Computed values

When gallium arsenide (+2.25% shear strain between [110] and [001]) is calculated with mBJ+SOC, the calculated energy band gap is 1.3 eV. In the lab, unstrained GaAs (F-43m) shows a band gap of 1.42 eV (298 K, direct). When SnCuAg in R3m is calculated with r2SCAN+SOC, the calculated energy band gap is 0.0 eV. When stishovite (SiO2) in P42/mnm (-3.6% uniaxial strain along [110]) is calculated with GW (G0W0@PBE), the calculated energy band gap is 8.4 eV. Measurements on unstrained SiO2 (P42/mnm) find an optical gap of 8.75 eV (single crystal, 290 K, optical absorption threshold). We ran WC on zircon-type hafnium silicate and found that its calculated energy band gap is 5.2 eV. Experimentally, HfSiO4 (amorphous) has a band gap of 6.0 eV. When cubic boron arsenide in F-43m (at 7.5 GPa) is calculated with GW (G0W0@PBE), the calculated energy band gap is 1.7 eV. Experimentally, BAs (zincblende, F-43m) at ambient pressure has a band gap of 1.82 eV. We ran DFT-PBEsol on epsilon-ZrH2 in I4/mmm (at 5 GPa) and found that its calculated energy band gap is 0.0 eV. We ran DFT (LDA) on ZnCdS2 in P-4m2 (at 0.5 GPa) and found that its calculated energy band gap is 1.3 eV. We ran HSE06@PBE on rhombohedral sodium azide (+1% uniaxial strain along [11-20]) and found that its calculated energy band gap is 5.3 eV. We ran LAK on cesium zirconium chloride in Fm-3m and found that its calculated energy band gap is 4.1 eV. In experiments on Cs2ZrCl6 (Fm-3m), the optical gap is 4.77 eV (nanostructure, UV-visible absorption onset). When NiAs-type vanadium phosphide is calculated with DFT (r2SCAN), the calculated energy band gap is 0.0 eV. When TiSi3C4 in P-4m2 is calculated with DFT-PBEsol, the calculated energy band gap is 1.0 eV. When CsCl-type cesium iodide is calculated with DFT (LDA), the calculated energy band gap is 3.8 eV. Experiment gives CsI (Pm-3m) a band gap of 6.2 eV. We ran DFT (LDA) on LiNbO3-type LiOsO3 in R3c and found that its calculated energy band gap is 0.0 eV. We ran DFT (LDA) on silver aluminum sulfide in P3m1 (+1.5% uniaxial strain along [0001], other dimensions held) and found that its calculated energy band gap is 1.5 eV. Measurements on unstrained AgAlS2 (I-42d) find a band gap of 3.13 eV (single crystal, room-temperature gap). When zinc-blende CdTe in F-43m (+1.5% biaxial strain in the (001) plane, other dimensions held) is calculated with GW (G0W0@PBE), the calculated energy band gap is 1.2 eV. Experiment gives unstrained CdTe (cubic, F-43m) a band gap of 1.45 eV. When lithium barium fluoride in Pm-3m is calculated with GW (G0W0@PBE), the calculated energy band gap is 9.9 eV. In experiments on it, the band gap is 9.8 eV.